Simulation summary

crystal	space group	experiment	functional	volume [Å³/atom]
HoPd2Ge2	I4/mmm	volume 17.78 Å³/atom (diffraction)	r²SCAN	18.0
orthorhombic CaBr2	-	volume 32.74 Å³/atom (diffraction)	r²SCAN+rVV10	32.1
MgFeB4	Cmmm	-	r²SCAN	8.5
Y2GeI2	P-3m1	-	r²SCAN+rVV10	32.6
ZrSn2	Fddd	-	r²SCAN	22.8
Cs2MoO4	Pnma	volume 23.15 Å³/atom (diffraction)	r²SCAN	27.1
CsAlTe2	C2/c	-	r²SCAN+rVV10	40.0
β-K2CO3	-	K2CO3 (P21/c): volume 15.66 Å³/atom (diffraction)	HSE	16.1
Cs3PO4	Pmmn	-	r²SCAN	21.9
rock-salt YbS	-	volume 22.87 Å³/atom (diffraction)	HSE	23.2
Zr2TcIr	Fm-3m	-	r²SCAN	17.6
(NO2)H4F5	I-4	-	optB86b-vdW	11.1